Computed values

The (010) surface of GaAl2N3 in Imm2 (14.1 Å film) was studied in BLYP, where its calculated smallest direct gap equals 2.602 eV. When GaAl2N3 (alloy, P63mc) is measured, the band gap is 4.87 eV (film, optical transmittance and reflectance).
Within DFT (PBEsol), the (110) surface of B2 MgSc in Pm-3m (12.6 Å film) is found to have a mean distance to the nearest neighbour of 3.046 Å, a distance between the film's outermost nuclei of 10.39 Å and a shortest distance between two atoms of 2.991 Å.